Compound & Symmetry & Case & measured & Method & Calculated E$_{g}$ [eV] \\
\hline
Fe3Ni5 & P4/mmm & at 9 GPa & - & DFT (LDA) & 0.00 \\
Au2PdAg & Fm-3m & - & - & DFT (PBEsol) & 0.00 \\
CrPt$_{4}$CoP & P4/mmm & keeping the CrPt$_{4}$PdP lattice & - & DFT (r2SCAN) & 0.00 \\
Ba3Ti2O7 & Imm2 & -1% biaxial strain in the (010) plane & - & SG4 & 1.98 \\
Zr$_{12}$Cu$_{3}$Ni & I4/mmm & - & - & HSE12s & 0.00 \\
Mg$_{4}$RhPd$_{2}$Ag & R$\bar{3}$m & (11$\bar{2}$0) in-plane biaxial strain of -1.5% & - & vdW-DF2 & 0.00 \\
BaYSb & I4/mmm & - & - & hybrid DFT (HSE06) & 0.00 \\
Ge$_{6}$Si$_{3}$C & R3m & (0001) in-plane biaxial strain of +1.2% & - & GFN1-xTB (tight binding) & 0.00 \\
Pt3Cu2Al & Cmmm & - & - & HISS & 0.00 \\
Pd3PtNi6 & Pm & Pm order with 54% unlike pairs & - & HISS & 0.00 \\
B1 NaCl & - & - & band gap = 9.0 eV (approximate value) & GW (G0W0 from PBE) & 8.04 \\
SrB$_{2}$S$_{4}$ & R$\bar{3}$ & (0001) in-plane biaxial strain of +2% & - & DFT (PBEsol) & 2.74 \\
CuOF & C2/m & - & - & DFT (PBEsol) & 0.00 \\
RbBiS2 & R3m & - & RbBiS2 (R-3m): band gap = 1.36 eV (300 K, thermal gap) & DFT (PBEsol) & 1.28 \\
ordered ZnS$_{0.625}$Se$_{0.25}$Te$_{0.125}$ & P3m1 & (0001) in-plane biaxial strain of +0.75% & - & hybrid DFT (HSE06) & 1.22 \\
VS2 & P-3m1 & - & - & LDA+SOC & 0.00 \\
Pd2S & P63/mmc & - & - & DFT (LDA) & 0.00 \\
ordered Sc$_{2}$Si$_{0.5}$Ge$_{0.5}$O$_{5}$ & I$\bar{4}$m2 & shear strain of +1.5% between the [110] and [001] directions & - & hybrid DFT (HSE06) & 4.59 \\
Ir$_{4}$CoAl$_{5}$ & P4/mmm & - & - & DFT (r2SCAN) & 0.00 \\
Hg2ZnTe3 & Immm & on the lattice of Cd2ZnTe3 & - & r2SCAN+rVV10 & 0.00 \\
HgO & F$\bar{4}$3m & - & HgO (Pnma): band gap = 2.19 eV (photoconductivity) & WC & 0.00 \\
C$_{3}$H$_{6}$N$_{8}$ & P$\bar{1}$ & +2% (001) biaxial strain, out-of-plane dimension fixed & - & MS0 & 4.65 \\
NpBi$_{2}$ & Cmce & - & - & hybrid DFT (HSE06) & 0.00 \\
Rb6GaBAs4 & C2 & on the lattice of Cs6GaBAs4 & - & DFT (LDA) & 0.58 \\
NaLaNiCuAs$_{2}$ & P$\bar{6}$m2 & (0001) in-plane biaxial strain of +1.6% & - & DFT (r2SCAN) & 0.00 \\
YNbSe4 & C2/c & - & - & hybrid DFT (HSE06) & 0.36 \\
Ga$_{2}$ScB$_{3}$N$_{6}$ & P$\bar{6}$2m & - & - & HSE06+D3 & 2.14 \\
CaPt$_{2}$ZnGa & P4/nmm & - & - & DFT (LDA) & 0.00 \\
ordered K$_{2}$Na$_{0.25}$Li$_{0.75}$As & Imm2 & keeping the K$_{8}$NaLi$_{3}$P$_{4}$ lattice & - & hybrid DFT (HSE06) & 1.05 \\
GaAl$_{6}$P$_{6}$Sb & R3m & - & - & DFT (PBEsol) & 0.00 \\
Mg5Se4Te & R3m & - & - & PBEsol0 & 2.95 \\
Co$_{2}$InAg$_{3}$Ru$_{4}$ & Amm2 & - & - & HISS & 0.00 \\